DFT results

1. hexagonal La1 Ni5 in P6/mmm: LDA magnetization M 0.0 μB per atom
2. trigonal Ge1 Hf2 Te2 in P-3c1: r2SCAN+rVV10 magnetization M 0.0 μB per atom
3. cubic Mg8 Rh4 Sr3 in Fm-3m: r2SCAN magnetization M 0.0 μB per atom
4. Ta4Se9 in Cmcm: r2SCAN+rVV10 magnetization M 0.0 μB per atom
5. trigonal Ca3 Si2 Te6 in P-31c: r2SCAN magnetization M 0.0 μB per atom
6. triclinic Cs8 Mo3 Nb1 O16 in P-1: r2SCAN+U magnetization M 0.0 μB per atom
7. tetragonal Al13 Ti4 Zr3 in P4/mmm: r2SCAN (remark: the magnetic order is undecided) magnetization M 0.1 μB per atom
8. monoclinic Cs1 N8 Sc3 Zr4 in P2/m: r2SCAN+rVV10 magnetization M 0.0 μB per atom
9. cubic Al3 Be1 Fe2 in Fd-3m: r2SCAN magnetization M 0.0 μB per atom
10. orthorhombic B1 Ni3 Pt7 in Cmcm: r2SCAN magnetization M 0.4 μB per atom
11. trigonal F2 K1 N1 Sr2 in P-3m1: r2SCAN magnetization M 0.0 μB per atom
12. tetragonal Ni3 Pd1 in P4/nmm: r2SCAN magnetization M 0.6 μB per atom; vs measured: Ni0.75Pd0.25 (alloy, Fm-3m): saturation moment per atom 0.59 μB
13. rhombohedral B1 O3 Y1 in R-3c: r2SCAN magnetization M 0.0 μB per atom
14. trigonal C4 Sn2 Ta5 in P-3m1: r2SCAN magnetization M 0.0 μB per atom
15. monoclinic Ni1 O2 Rb1 in C2/m: r2SCAN+U (remark: the magnetic order is undecided) magnetization M 0.2 μB per atom
16. orthorhombic Al1 La4 Li1 O8 in Cmmm: r2SCAN magnetization M 0.0 μB per atom
17. monoclinic P2 Si3 Tl1 in C2/m: r2SCAN+rVV10 magnetization M 0.0 μB per atom
18. WSeS in P-6m2: r2SCAN magnetization M 0.0 μB per atom
19. rhombohedral Ca1 F6 K4 in R-3c: r2SCAN magnetization M 0.0 μB per atom
20. tetragonal Co4 Fe1 Mn3 Sb2 in I4/mmm: r2SCAN (remark: the magnetic order is undecided) magnetization M 0.0 μB per atom
21. NaTa13Bi2 in P4/mmm: r2SCAN+rVV10 magnetization M 0.0 μB per atom
22. orthorhombic Cr1 Cu1 O4 in Pnma: r2SCAN+U+rVV10 magnetization M 0.0 μB per atom
23. tetragonal Al1 Ga1 Re2 Si2 in P4mm: r2SCAN magnetization M 0.0 μB per atom
24. triclinic Al2 Fe3 Si3 in P-1: r2SCAN+rVV10 magnetization M 0.0 μB per atom
25. orthorhombic Ca2 Hg1 Rh2 in Immm: r2SCAN (remark: the magnetic order is undecided) magnetization M 0.1 μB per atom
26. monoclinic Ca1 Li3 N4 P1 Sr1 in P2_1: HSE06 magnetization M 0.0 μB per atom
27. NiPtGe2 in Pmn21: r2SCAN magnetization M 0.0 μB per atom
28. cubic ordered Na0.875Li0.125 in Fm-3m: r2SCAN magnetization M 0.0 μB per atom
29. Sc2O2S in P63/mmc: HSE06 magnetization M 0.0 μB per atom
30. Fe4AsP3 in Pm: r2SCAN magnetization M 0.0 μB per atom
31. trigonal Ca3 In2 S4 in P-3m1: r2SCAN+rVV10 magnetization M 0.0 μB per atom
32. monoclinic Ni1 Pt2 Te3 in C2/m: r2SCAN magnetization M 0.0 μB per atom